Task: estimate the PBEsol result for ordered TiCo2Sn0.75Si0.25 (space group R-3m) (fixed Mn4Co8Sn3Si cell).
Answer: density of states within about 0.4 eV of the Fermi energy 0.635 states/eV per atom and largest local magnetic moment (spin contribution) 0.956 Bohr magnetons

Q: What does LAK give for Pt4CoCuAl6 (space group I4/mmm)?
A: The density of states within about 0.4 eV of the Fermi energy is 0.340 states/eV per atom.

Q: What does LDA give for Nb2Co2GeGa (space group Pmc21)?
A: The density of states within about 0.4 eV of the Fermi energy is 0.733 states/eV per atom.

Q: What does OFR2 give for VCu2 (space group Immm)?
A: The density of states within about 0.4 eV of the Fermi energy is 0.836 states/eV per atom.

Q: What does PBEsol give for ordered Sr2Ag3Al0.5Ga0.5 (space group Fmm2)?
A: The density of states within about 0.4 eV of the Fermi energy is 0.556 states/eV per atom.

Task: estimate the PBEsol result for Ni4Ti3Ge4 (space group Immm) (+1% (001) biaxial strain, out-of-plane dimension fixed).
Answer: density of states within about 0.4 eV of the Fermi energy 0.616 states/eV per atom, E_strained − E_unstrained 2.557 meV/atom and mean in-plane normal stress in the tension-positive convention 3.842 GPa

Q: What does revTPSS give for Co9Ni2FeN3 (space group P-3m1)?
A: The density of states within about 0.4 eV of the Fermi energy is 1.040 states/eV per atom, the spin polarization P close to the Fermi level is -71.07 % and the largest local magnetic moment (spin contribution) is 3.068 Bohr magnetons.

Task: estimate the HSE06 result for La2FeSn (space group Pnma).
Answer: density of states within about 0.4 eV of the Fermi energy 0.623 states/eV per atom

Task: estimate the r2SCAN result for RhIrSrO6 (space group P-31m).
Answer: density of states within about 0.4 eV of the Fermi energy 0.639 states/eV per atom, spin polarization P close to the Fermi level 7.26 % and largest local magnetic moment (spin contribution) 0.508 Bohr magnetons

Q: What does PBEsol give for VW3S7Te (space group P3m1) (FM)?
A: The density of states within about 0.4 eV of the Fermi energy is 0.203 states/eV per atom, the spin polarization P close to the Fermi level is -23.43 % and the largest local magnetic moment (spin contribution) is 0.616 Bohr magnetons.

Q: What does PBEsol give for InAl3As4 (space group Fmmm)?
A: The density of states within about 0.4 eV of the Fermi energy is 0.426 states/eV per atom.

Q: What does rMS-RPBEl give for TiW2Mo4Al (space group R-3m) (R-3m order with 50% unlike pairs)?
A: The density of states within about 0.4 eV of the Fermi energy is 0.888 states/eV per atom.

Task: estimate the optPBE-vdW result for Sc7Ni2Te2 (space group Imm2).
Answer: density of states within about 0.4 eV of the Fermi energy 0.960 states/eV per atom

Q: What does r2SCAN give for In2NiPd9 (space group P4/mmm)?
A: The density of states within about 0.4 eV of the Fermi energy is 0.850 states/eV per atom, the spin polarization P close to the Fermi level is -24.33 % and the largest local magnetic moment (spin contribution) is 0.977 Bohr magnetons.

Task: estimate the PBEsol result for CoAu7 (space group I4/mmm).
Answer: density of states within about 0.4 eV of the Fermi energy 0.731 states/eV per atom, modulus of rigidity (Hill average) 22.12 GPa, VRH Young's modulus 63.61 GPa, largest local magnetic moment (spin contribution) 1.822 Bohr magnetons, Voigt-Reuss-Hill Poisson ratio ν_VRH 0.438 and vL (polycrystal) 3.318 km s⁻¹

Q: What does PBEsol give for HfSc5N5 (space group C2/m) (pressure: 3 GPa)?
A: The density of states within about 0.4 eV of the Fermi energy is 0.275 states/eV per atom.

Q: What does WC give for VNaO2 (space group P2/c)?
A: The density of states within about 0.4 eV of the Fermi energy is 0.566 states/eV per atom and the largest local magnetic moment (spin contribution) is 1.238 Bohr magnetons.
In experiments on VNaO2 (C2/m), the ordered moment is 0.98 μB (powder, for V).

Task: estimate the vdW-DF3-opt2 result for Cu3GeTe2 (space group P63/mmc).
Answer: density of states within about 0.4 eV of the Fermi energy 0.331 states/eV per atom

Task: estimate the r2SCAN result for VMo3Te8 (space group Pmm2).
Answer: density of states within about 0.4 eV of the Fermi energy 0.348 states/eV per atom, spin polarization P close to the Fermi level -11.32 % and largest local magnetic moment (spin contribution) 1.255 Bohr magnetons

Task: estimate the rev-vdW-DF2 result for ordered Sc4Pt2CuZn0.5Cd0.5 (space group P2/m) (ε_biax = -2.4% in the (001) plane).
Answer: density of states within about 0.4 eV of the Fermi energy 0.664 states/eV per atom

Task: estimate the r2SCAN result for Sr2Mg2SiGe (space group Ima2).
Answer: density of states within about 0.4 eV of the Fermi energy 0.081 states/eV per atom and ΔE vs. P4mm order -0.037 meV/atom

Q: What does LDA give for Sc6AlGaO (space group I-4m2)?
A: The density of states within about 0.4 eV of the Fermi energy is 0.988 states/eV per atom.

Q: What does LDA give for Ir3SnO8 (space group Immm)?
A: The density of states within about 0.4 eV of the Fermi energy is 0.450 states/eV per atom.

Task: estimate the PBEsol result for ordered TiTa0.5Nb0.5NiGa5 (space group I4/mmm).
Answer: density of states within about 0.4 eV of the Fermi energy 0.699 states/eV per atom, modulus of rigidity (Hill average) 56.95 GPa, VRH Young's modulus 147.9 GPa, C11 230.1 GPa, C12 26.13 GPa and C13 105.1 GPa